Computed values

Be2PN3 in Imm2, temperature: 300, mass of: P, mass: 75.0; Boltzmann equation in r2SCAN, with P's mass set to 75; directionally averaged κL at 300 K from the r2SCAN phonon BTE with one element's mass altered 152.91 W/(m K); largest principal value of the r2SCAN BTE lattice thermal conductivity tensor at 300 K with the mass of one element artificially altered 241.71 W/(m K); κ_lat along the lowest-conductivity axis (T = 300 K, BTE, r²SCAN, mass of one atomic species changed) 100.60 W/(m K); κL,max/κL,min at 300 K (r²SCAN, BTE, mass of one element modified) 2.40; isotopically pure average lattice thermal conductivity at 300 K (r2SCAN, BTE, one element's mass changed) 153.11 W/(m K); average frequency-normalised phonon broadening at 300 K from Boltzmann transport in r2SCAN with a modified mass for one element 0.21 %
YSi8O in R-3m, temperature: 300, mass of: Y, mass: 200.0; Boltzmann equation in r2SCAN, with Y's mass set to 200; directionally averaged κL at 300 K from the r2SCAN phonon BTE with one element's mass altered 27.99 W/(m K); largest principal value of the r2SCAN BTE lattice thermal conductivity tensor at 300 K with the mass of one element artificially altered 37.93 W/(m K); κ_lat along the lowest-conductivity axis (T = 300 K, BTE, r²SCAN, mass of one atomic species changed) 8.10 W/(m K); κL,max/κL,min at 300 K (r²SCAN, BTE, mass of one element modified) 4.68; isotopically pure average lattice thermal conductivity at 300 K (r2SCAN, BTE, one element's mass changed) 29.27 W/(m K); average frequency-normalised phonon broadening at 300 K from Boltzmann transport in r2SCAN with a modified mass for one element 0.55 %
V2NH in P-3m1, (01-11) surface; PBEsol; work function 3.96 eV
tungsten oxytetrachloride in I4; r2SCAN+rVV10; atomic volume 23.1 Å³ per atom; vs measured: volume 23.94 Å³/atom (diffraction)
K5Na2LiSi8 in P2_1, temperature: 300; r2SCAN; LTC in the direction of easiest heat flow at 300 K from the phonon Boltzmann equation at the r2SCAN level 0.49 W/(m K); r2SCAN-BTE orientationally averaged lattice thermal conductivity at 300 K in the isotopically pure limit 0.43 W/(m K); four-phonon scattering rate of heat-carrying phonons normalized to their total rate at 300 K (Boltzmann equation, r2SCAN functional) 13.0 %; phonon mean free path at 50% cumulative lattice thermal conductivity at 300 K (BTE, r2SCAN) 6.8 nm; r2SCAN phonon thermal conductivity in the a direction at 300 K from Boltzmann transport theory 0.38 W/(m K); κ_lat,b (300 K, BTE, r2SCAN) 0.43 W/(m K)
HgIn2Se2 in P-3m1; r2SCAN with independent particles and HSE06's gap; difference in optical absorption threshold between polarizations 1.08 eV; ion-clamped dielectric constant within the independent-particle approximation (IPA) 8.24; theoretical maximum solar cell efficiency for a film 500 nm thick 28.6 %; absorption coefficient at 589 nm 3.43 per μm
Be2GeSiN4 in Pc; HSE06; E_f -1.00 eV/atom
ZrSn3O8 in P2/c; r2SCAN; atomic volume 12.0 Å³ per atom
Ba5Ge2W2O15 in P-3m1, temperature: 300, mass of: Ge, mass: 178.5; Boltzmann equation in PET-MAD, on a structure that the potential relaxed and DFT didn't, with Ge's mass set to 178.5; mean phonon thermal conductivity at 300 K from ML-potential Boltzmann transport with mass substitution on one element 2.12 W/(m K); largest eigenvalue of the κl tensor at 300 K (Peierls–Boltzmann equation, machine-learned force field, mass of one species rescaled) 2.57 W/(m K); lowest directional κL at 300 K from the phonon Boltzmann transport equation using a machine-learning interatomic potential, with one element's mass modified 1.20 W/(m K); lattice thermal conductivity anisotropy ratio κ_max/κ_min at 300 K (BTE, machine-learned potential, one element's mass changed) 2.14; average isotopically pure lattice thermal conductivity at 300 K (BTE, machine-learning potential, atomic mass of one element changed) 2.12 W/(m K); mean relative phonon linewidth at 300 K (BTE, machine-learning potential, one element's mass changed) 5.89 %
ordered Mg0.8Cd0.2S in I4/m; HSE06; calculated energy gap 3.01 eV
boron nitride in P4_2/mmc; r2SCAN; atomic volume 12.0 Å³ per atom; vs measured: BN (F-43m): volume 5.91 Å³/atom (diffraction)
Cu3WO6 in Pa-3, temperature: 300; r2SCAN+U (remark: without scattering by spins); largest principal value of the r2SCAN+U BTE lattice thermal conductivity tensor at 300 K 1.60 W/(m K); orientation-averaged κph at 300 K with all elements monoisotopic (Boltzmann transport, r2SCAN with a Hubbard U correction) 1.60 W/(m K); κph,a (300 K, r2SCAN+U BTE) 1.60 W/(m K); lattice contribution to the thermal conductivity along b at 300 K (Peierls–Boltzmann equation, r2SCAN with a Hubbard U correction) 1.60 W/(m K); r²SCAN+U Boltzmann transport lattice thermal conductivity κ_lat along [001] at 300 K 1.60 W/(m K)